Calculated properties

| Crystal | Space group | Case | Functional | Remark | Result | measured |
|---|---|---|---|---|---|---|
| LiNbSi2 | I4/mmm | - | DFT (r2SCAN) | - | crystal density 4.74 g/cm^3; energy above the convex hull of competing phases 168 meV/atom; cohesive energy 4.64 eV per atom; DOS(EF) 0.19 per eV per atom | - |
| NbCuBe4 | F-43m | - | DFT (r2SCAN) | - | enthalpy of formation 0.03 eV per atom | - |
| Sb2SiO5 | P21/c | - | DFT-PBEsol | - | net spin moment 0.00 μB per atom | - |
| TiGeO4 | I41md | - | hybrid DFT (HSE06) | - | calculated Eg 3.16 eV | - |
| Sr14Sn3As12 | R3 | - | r2SCAN+rVV10 | - | enthalpy of formation -1.24 eV per atom | - |
| K2CdP2O7 | C2/c | - | hybrid DFT (HSE06) | - | calculated direct gap Eg^dir 5.92 eV | - |
| vanadium antimonate (VSbO4) | Cc | - | r2SCAN, of the electrons alone, at long wavelengths | - | linear birefringence 0.441; n 2.632 | - |
| aluminium niobate (AlNbO4) | Pbcn | - | the Bethe-Salpeter equation (on r2SCAN's bands) | - | Bethe-Salpeter binding energy Eb of the first singlet exciton 0.570 eV; E(first bright exciton) − E(S1) 12 meV; splitting between the lowest singlet and the first non-dark singlet 12 meV; total oscillator strength of the first bright excitonic transition 2.03 per nm³; first bright exciton's oscillator strength in its most strongly absorbed polarisation 6.1 per nm³; energy of the lowest singlet exciton relative to the lowest triplet 106.5 meV | - |
| GaAlCl4 | Pnna | - | the Bethe-Salpeter equation (on r2SCAN's bands) | - | Bethe-Salpeter binding energy Eb of the first singlet exciton 1.121 eV; E(first bright exciton) − E(S1) 20 meV; splitting between the lowest singlet and the first non-dark singlet 20 meV; total oscillator strength of the first bright excitonic transition 4.36 per nm³; first bright exciton's oscillator strength in its most strongly absorbed polarisation 13.1 per nm³; energy of the lowest singlet exciton relative to the lowest triplet 1145.9 meV | - |
| hexagonal yttrium oxide sulfide | P-3m1 | - | hybrid DFT (HSE06) | - | calculated Eg 4.14 eV | band gap 4.6 eV |
| VPdAu | Pnma | - | a learned potential, quasi-harmonic to first order, on a structure that the potential relaxed and DFT didn't | - | αc (300 K, MLIP) 11.7 ×10⁻⁶ K⁻¹ | - |
| Y2ZrN3 | Immm | - | DFT (r2SCAN) | - | net spin moment 0.00 μB per atom | - |
| ThMgAlH | P-6m2 | - | DFT (r2SCAN) | - | mean atomic volume 19.0 Å3/atom | - |
| Ba2CdSe3 | Pnma | - | r2SCAN+rVV10 | - | net spin moment 0.00 μB per atom | - |
| Hf4Sn2B2C | R-3m | - | DFT (r2SCAN) | - | net spin moment 0.00 μB per atom | - |
| NaBa2As | R-3m | - | hybrid DFT (HSE06) | - | mean atomic volume 48.9 Å3/atom | - |
| Zr2SnO5 | P21/c | gap: G0W0, wavelength: 589, thickness: 500 | G0W0 from r2SCAN | - | calculated G0W0 band gap to which the spectrum is shifted 3.63 eV | - |
| TaSiAs | P4/nmm | - | DFT-PBEsol | - | ratio of the resistivity along the least conductive direction to that along the most conductive 1.16; minimum eigenvalue of the electron-phonon resistivity tensor ρe-ph at 300 K 34.32 μΩ-cm; electrical resistivity of a square nanowire 8 nm wide at 300 K 54.3 μΩ-cm; electron momentum relaxation time at 300 K (Drude model) 17.6 fs; ħω_p (PBEsol) 2.71 eV; phonon-limited electrical resistivity at 77 K from the Ziman formula 5.21 μΩ-cm | - |
| barium fluoride (BaF2) | P-3m1 | - | hybrid DFT (HSE06) | - | calculated direct gap Eg^dir 8.11 eV | BaF2 (fluorite, Fm-3m): smallest direct gap 11.0 eV (single crystal, Γ15-Γ1 interband transition, above exciton peak, reflection spectra) |
| NaH2S(SeH) | P21 | - | rev-vdW-DF2 | - | mean atomic volume 17.6 Å3/atom | - |
| Ti2W5Co | P4/mmm | - | DFT (r2SCAN) | the magnetic order is undecided | maximum local moment m_max 1.32 μ_B; saturation magnetization 0.00 T; abs((N_↑ − N_↓)/(N_↑ + N_↓)) at EF 0.0 %; energy of the lowest non-ferromagnetic order relative to the ferromagnetic state -1 meV per magnetic atom | - |
| KAlTe2 | C2/c | - | DD-RSH-CAM with spin-orbit coupling | - | offset of the lowest direct gap above the band gap calculated with DD-RSH-CAM 0.00 eV | - |
| ScGeSi | Cmcm | - | r2SCAN, from the optical spectrum | - | intraband plasma energy ħω_p 5.64 eV | - |
| CuBe2BS4 | P-421m | temperature: 300 | Boltzmann equation in r2SCAN | - | average κL (r2SCAN, 300 K) 14.5 W m-1 K-1; lattice thermal conductivity along the least conductive direction at 300 K (BTE, r2SCAN) 14.43 W m-1 K-1; ratio of κL in the most conductive direction to that in the least conductive at 300 K (Boltzmann transport, r²SCAN) 1.02; ⟨Γ/ω⟩ (phonon BTE, r2SCAN, 300 K) 0.9 %; wave-like tunneling fraction of the lattice thermal conductivity at 300 K from the Boltzmann transport equation with r2SCAN 3 % | - |